Simulation summary

When ordered Al₀.₅In₀.₅N [P4/mmm] is calculated with DFT-PBEsol, the volume is 11 Å³ per atom.

When fcc cobalt is calculated with DFT-PBEsol, the volume is 10 Å³ per atom. Experiment gives Co (Fm-3m) a volume of 11.13 Å³/atom (diffraction).

When Ge₇C [P4̄3m] is calculated with GFN1-xTB (tight binding), the volume is 21 Å³ per atom.

We ran PET-OMAD-S (machine-learned potential) on alpha-tungsten diphosphide and found that its volume is 14 Å³ per atom. In experiments on WP2 (C2/m), the volume is 14.60 Å³/atom (diffraction).